Simulation summary

ordered In0.5Al0.5P (space group P-4m2) was studied in HSE06, where its lattice parameter a equals 4.016 Å, its c equals 11.38 Å, its crystallographic density Dx equals 3.685 g cm⁻³, its average distance from each atom to its closest neighbor equals 2.442 Å, its minimum distance from In to its nearest neighbors equals 2.525 Å and its largest In–ligand distance in the first coordination shell equals 2.535 Å. Within r2SCAN, WGe2 (tungsten digermanide) (space group I4/mmm) (biaxially strained by -1% in the (001) plane) is found to have a lattice parameter a of 3.290 Å, a c of 8.220 Å, a crystallographic density Dx of 12.29 g cm⁻³, an average distance from each atom to its closest neighbor of 2.674 Å, a minimum distance from W to its nearest neighbors of 2.682 Å and a largest W–ligand distance in the first coordination shell of 2.775 Å. Experimentally, WGe2 (MoSi2 type, I4/mmm) has a = 3.337, c = 8.276 Å (W-rich limit of homogeneity range, quenched from 77 kbar synthesis, X-ray powder diffraction). Experimentally, unstrained WGe2 (MoSi2 type, I4/mmm) has a density of 12.1 g/cm³ (X-ray density, Ge-rich limit of homogeneity range, X-ray powder diffraction). Within r2SCAN, Sn2CuAu2Ni (space group Immm) (+2.25% axial strain in the [001] direction) is found to have a lattice parameter a of 3.911 Å, a b-axis length of 4.174 Å, a c of 13.01 Å, a crystallographic density Dx of 11.78 g cm⁻³, an average distance from each atom to its closest neighbor of 2.692 Å and a minimum distance from Ni to its nearest neighbors of 2.735 Å. AlTa2C MAX phase (biaxially strained by -2% in the (11-20) plane) was studied in r2SCAN, where its lattice parameter a equals 3.041 Å, its c equals 13.65 Å, its crystallographic density Dx equals 11.96 g cm⁻³, its average distance from each atom to its closest neighbor equals 2.313 Å, its minimum distance from C to its nearest neighbors equals 2.151 Å and its largest C–ligand distance in the first coordination shell equals 2.175 Å. In the lab, unstrained AlTa2C (MAX phase, P63/mmc) shows a = 3.07, c = 13.8 Å. In the lab, unstrained AlTa2C (P63/mmc) shows a density of 11.82 g/cm³ (theoretical density from lattice parameters). Within r2SCAN, PtCa4 (space group Pm-3m) is found to have a lattice parameter a of 5.656 Å, a crystallographic density Dx of 3.262 g cm⁻³, an average distance from each atom to its closest neighbor of 3.062 Å and a mean interatomic distance between platinum and its 6 nearest neighbouring atoms of 2.828 Å. GeSb2S4 (space group R-3m) (biaxially strained by -2% in the (0001) plane) was studied in r²SCAN+rVV10, where its lattice parameter a equals 3.788 Å, its c equals 37.95 Å, its crystallographic density Dx equals 4.696 g cm⁻³, its average distance from each atom to its closest neighbor equals 2.653 Å, its minimum distance from Ge to its nearest neighbors equals 2.678 Å and its largest Ge–ligand distance in the first coordination shell equals 2.678 Å. AlInSc5N7 (space group R3m) was studied in r2SCAN, where its lattice parameter a equals 3.164 Å, its c equals 53.86 Å, its crystallographic density Dx equals 4.958 g cm⁻³ and its average distance from each atom to its closest neighbor equals 2.218 Å. TiSrSi2O7 (space group Cmcm) (+0.75% axial strain in the [001] direction) was studied in r2SCAN, where its lattice parameter a equals 5.341 Å, its b-axis length equals 14.44 Å, its c equals 7.136 Å, its crystallographic density Dx equals 3.665 g cm⁻³, its average distance from each atom to its closest neighbor equals 1.716 Å and its minimum distance from O to its nearest neighbors equals 1.589 Å. Within r2SCAN, RuNiSrGe2 (space group I-4m2) is found to have a lattice parameter a of 4.078 Å, a c of 11.17 Å, a crystallographic density Dx of 7.022 g cm⁻³, an average distance from each atom to its closest neighbor of 2.572 Å, a minimum distance from Ru to its nearest neighbors of 2.400 Å and a largest Ru–ligand distance in the first coordination shell of 2.400 Å. Within HSE06, CaZr2TeO8 (space group Cmmm) (-3% biaxial strain in the (001) plane) is found to have a lattice parameter a of 6.541 Å, a b-axis length of 6.669 Å, a c of 6.727 Å, a crystallographic density Dx of 5.410 g cm⁻³, an average distance from each atom to its closest neighbor of 1.962 Å and a minimum distance from Te to its nearest neighbors of 1.896 Å. Sn6Se2TeS3 (space group C2) was studied in r2SCAN, where its lattice parameter a equals 7.282 Å, its b-axis length equals 13.25 Å, its c equals 7.306 Å, its angle β between the conventional lattice vectors a and c equals 110.6 deg, its mean interatomic distance between tellurium and its 6 nearest neighbouring atoms equals 3.141 Å and its mean interatomic distance between sulfur and its 6 nearest neighbouring atoms equals 2.996 Å. Within r2SCAN, Ru2Ni3Ag (space group P4/mmm) is found to have a lattice parameter a of 2.621 Å, a c of 11.01 Å, a crystallographic density Dx of 10.67 g cm⁻³ and an average distance from each atom to its closest neighbor of 2.542 Å. Within r2SCAN, LaBN2 (space group R-3m) (-2.25% biaxial strain in the (10-10) plane) is found to have a lattice parameter a of 3.969 Å, a c of 14.69 Å, a crystallographic density Dx of 4.520 g cm⁻³, an average distance from each atom to its closest neighbor of 1.627 Å, a minimum distance from B to its nearest neighbors of 1.331 Å and a largest B–ligand distance in the first coordination shell of 1.331 Å. Within r²SCAN+D3(BJ), SO2 (sulfur dioxide) (space group P2_12_12_1) (at a pressure of 4 GPa) is found to have a lattice parameter a of 3.883 Å, a b-axis length of 5.288 Å, a c of 8.106 Å, a crystallographic density Dx of 2.557 g cm⁻³, an average distance from each atom to its closest neighbor of 1.442 Å and a minimum distance from O to its nearest neighbors of 1.439 Å. In the lab, SO2 (phase not stated) at ambient pressure shows a density of 1.928 g/cm³ (82 K). B2NP (space group I-42d) (at a pressure of 3 GPa) was studied in r2SCAN, where its lattice parameter a equals 4.099 Å, its c equals 8.089 Å, its crystallographic density Dx equals 3.255 g cm⁻³, its average distance from each atom to its closest neighbor equals 1.708 Å, its minimum distance from B to its nearest neighbors equals 1.636 Å and its largest B–ligand distance in the first coordination shell equals 1.636 Å. Within r2SCAN, ZnV2O6 (zinc metavanadate) (space group Amm2) (biaxially strained by +1% in the (001) plane) is found to have a lattice parameter a of 5.195 Å, a b-axis length of 5.433 Å, a c of 9.547 Å, a crystallographic density Dx of 3.244 g cm⁻³, an average distance from each atom to its closest neighbor of 1.747 Å and a minimum distance from V to its nearest neighbors of 1.569 Å. As measured, unstrained ZnV2O6 (C2) has a density of 4350 kg/m³. TiSiC2 (space group P-4m2) was studied in r2SCAN, where its lattice parameter a equals 3.182 Å, its c equals 9.258 Å, its crystallographic density Dx equals 3.542 g cm⁻³, its average distance from each atom to its closest neighbor equals 1.946 Å, its minimum distance from C to its nearest neighbors equals 1.902 Å and its largest C–ligand distance in the first coordination shell equals 2.038 Å. NiRe2O8 (space group P-3m1) (+2% biaxial strain in the (0001) plane) was studied in r²SCAN+rVV10, where its lattice parameter a equals 5.756 Å, its c equals 5.718 Å, its crystallographic density Dx equals 5.660 g cm⁻³, its average distance from each atom to its closest neighbor equals 1.750 Å, its minimum distance from Ni to its nearest neighbors equals 2.009 Å and its largest Ni–ligand distance in the first coordination shell equals 2.009 Å. In experiments on unstrained NiRe2O8 (P-3m1), a = 5.672 Å (single crystal, 295 K, single-crystal X-ray diffraction). Within r2SCAN, Al4GaInN3P3 (space group Cm) (-1.5% axial strain in the [100] direction) is found to have a lattice parameter a of 18.26 Å, a b-axis length of 3.571 Å, a c of 5.773 Å, a crystallographic density Dx of 3.769 g cm⁻³, an average distance from each atom to its closest neighbor of 2.044 Å and a minimum distance from In to its nearest neighbors of 2.190 Å. GaBiSO6 (space group P312) was studied in r2SCAN, where its lattice parameter a equals 4.878 Å, its c equals 4.922 Å, its crystallographic density Dx equals 6.659 g cm⁻³ and its average distance from each atom to its closest neighbor equals 1.790 Å. PbTe (lead telluride) (space group P6_3/mmc) (+0.8% axial strain in the [11-20] direction) was studied in HSE06, where its lattice parameter a equals 4.531 Å, its c equals 7.897 Å, its crystallographic density Dx equals 7.877 g cm⁻³, its average distance from each atom to its closest neighbor equals 3.281 Å, its minimum distance from Te to its nearest neighbors equals 3.281 Å and its largest Te–ligand distance in the first coordination shell equals 3.284 Å. When unstrained PbTe (Fm-3m) is measured, the density is 8.16 g/cm³ (given as specific gravity). ordered MoS1.75Se0.25 (space group Cm) was studied in r²SCAN+D3(BJ) (remark: doubtful: two programs disagree under rVV10), where its lattice parameter a equals 25.50 Å. Hg3Se2S (space group Cm) was studied in PBEsol, where its lattice parameter a equals 7.395 Å, its b-axis length equals 4.278 Å, its c equals 10.49 Å, its crystallographic density Dx equals 7.926 g cm⁻³, its average distance from each atom to its closest neighbor equals 2.597 Å and its mean interatomic distance between sulfur and its 4 nearest neighbouring atoms equals 2.571 Å. CdMg2Se2Te (space group Cmc2_1) (-1% axial strain in the [100] direction) was studied in r2SCAN, where its lattice parameter a equals 13.00 Å, its b-axis length equals 7.565 Å, its c equals 7.108 Å, its crystallographic density Dx equals 4.242 g cm⁻³, its average distance from each atom to its closest neighbor equals 2.626 Å and its minimum distance from Mg to its nearest neighbors equals 2.575 Å.